First-principles data

Q: What does DFT-r2SCAN give for LaIrO5 (C2/c)?
A: The lattice constant a is 9.254 Å, the lattice constant b is 6.632 Å, the lattice constant c is 7.615 Å and the β of the conventional cell is 114.1 °.

Task: estimate the DFT-PBEsol result for a film with its surfaces parallel to the (001) planes of CaPd<sub>2</sub>Sn (approximately 11 Å thick, indexed in the unit cell of the ordered structure).
Answer: lattice constant a 4.568 Å, lattice constant b 6.824 Å, mean distance to the nearest neighbour 2.742 Å and height between the outermost atoms 8.531 Å

Q: What does DFT-r2SCAN give for Sb on the Se site (Sb<sub>Se</sub>) (site 1 of 6) in Cd<sub>4</sub>GeSe<sub>6</sub> (Cc, no. 9) (1-in-24 replacement)?
A: The lattice constant a is 13.14 Å, the lattice constant b is 7.452 Å, the lattice constant c is 13.08 Å, the mean distance from the doped site to its 3 nearest neighbours is 2.775 Å and the change in volume per atom is 0.717 %.

Q: What does DFT-r2SCAN give for KTl<sub>2</sub>TaSe<sub>4</sub> (I-42m, no. 121)?
A: The lattice constant a is 7.962 Å and the lattice constant c is 8.063 Å.

Task: estimate the DFT-HSE06 result for S on the O site (S<sub>O</sub>) (site 2 of 4) in barium tellurate (BaTeO<sub>4</sub>) (P2<sub>1</sub>/c, no. 14) (1-in-32 replacement).
Answer: lattice constant a 5.970 Å, lattice constant b 5.106 Å, lattice constant c 14.87 Å, mean distance from the doped site to its 2 nearest neighbours 2.414 Å and change in volume per atom 1.932 %

Q: What does DFT-r2SCAN give for La on the Sr site (La<sub>Sr</sub>) in SrMg<sub>2</sub>Pd (Cmcm, no. 63) (1-in-8 replacement) (remark: doubtful: the k-mesh, or the interpolation on it, may be too coarse)?
A: The lattice constant a is 4.363 Å, the lattice constant b is 11.16 Å and the lattice constant c is 8.237 Å.

Q: What does DFT-PBEsol give for W on the Fe site (W<sub>Fe</sub>) in L12 Fe<sub>3</sub>Ga (Pm-3m, no. 221) (1-in-24 replacement)?
A: The lattice constant a is 3.609 Å, the mean distance from the doped site to its 12 nearest neighbours is 2.594 Å and the change in volume per atom is 0.820 %.

Q: What does DFT-r2SCAN give for Hf on the Zr site (Hf<sub>Zr</sub>) in ScZrRh<sub>2</sub> (Fm-3m, no. 225) (1-in-8 replacement)?
A: The lattice constant a is 6.494 Å, the mean distance from the doped site to its 8 nearest neighbours is 2.795 Å and the change in volume per atom is -0.184 %.

Task: estimate the DFT-HSE06 result for O on the F site (O<sub>F</sub>) in sodium hexafluorostannate (Na<sub>2</sub>SnF<sub>6</sub>) (P-31m, no. 162) (1-in-36 replacement).
Answer: lattice constant a 5.500 Å, lattice constant c 4.780 Å, mean distance from the doped site to its nearest neighbour 2.034 Å and change in volume per atom 0.436 %

Task: estimate the DFT-r2SCAN result for S on the Se site (S<sub>Se</sub>) (4-fold site) in zirconium diselenide (ZrSe<sub>2</sub>) (Pca2<sub>1</sub>, no. 29) (1-in-16 replacement).
Answer: lattice constant a 6.712 Å, lattice constant b 6.403 Å, lattice constant c 6.460 Å, mean distance from the doped site to its 4 nearest neighbours 2.723 Å and change in volume per atom -1.001 %

Q: What does DFT-r2SCAN give for Mn on the In site (Mn<sub>In</sub>) in indium monosulfide (InS) (Pnnm, no. 58) (1-in-16 replacement)?
A: The lattice constant a is 4.534 Å, the lattice constant b is 10.76 Å, the lattice constant c is 3.973 Å, the mean distance from the doped site to its 4 nearest neighbours is 2.507 Å and the change in volume per atom is -2.429 %.

Q: What does DFT-PBEsol give for FeNi<sub>6</sub>Ag (P4/mmm, no. 123)?
A: The lattice constant a is 3.561 Å and the lattice constant c is 7.098 Å.

In experiments on CsHS2O7 (P-1), a = 5.376, b = 7.847, c = 8.679 Å (crystal structure determination, on the paper's own axes).
Task: estimate the DFT-HSE06 result for CsHS<sub>2</sub>O<sub>7</sub> (P-1, no. 2).
Answer: lattice constant a 5.500 Å, lattice constant b 8.172 Å, lattice constant c 9.063 Å, density 2.724 g/cm³, mean distance to the nearest neighbour 1.525 Å and shortest distance between two atoms 1.012 Å

Experimentally, AmCl3 (P63/m) has a = 7.38, c = 4.25 Å (hexagonal).
Task: estimate the DFT-PBEsol result for AmCl3 (P63/m).
Answer: lattice constant a 7.331 Å and lattice constant c 4.119 Å

Q: What does DFT-r2SCAN give for Hg on the B site (Hg<sub>B</sub>) (site 1 of 5) in magnesium heptaboride (MgB<sub>7</sub>) (Imma, no. 74) (1-in-28 replacement)?
A: The lattice constant a is 6.057 Å, the lattice constant b is 10.71 Å, the lattice constant c is 8.299 Å, the mean distance from the doped site to its 6 nearest neighbours is 2.220 Å and the change in volume per atom is 6.880 %.

Task: estimate the DFT-r2SCAN result for In substituting for Al (8-fold site) in MoRu5Al4 (P4/mmm) (1 in 16).
Answer: lattice constant a 3.003 Å, lattice constant c 15.23 Å, mean distance from the doped site to its 8 nearest neighbours 2.666 Å and change in volume per atom 1.271 %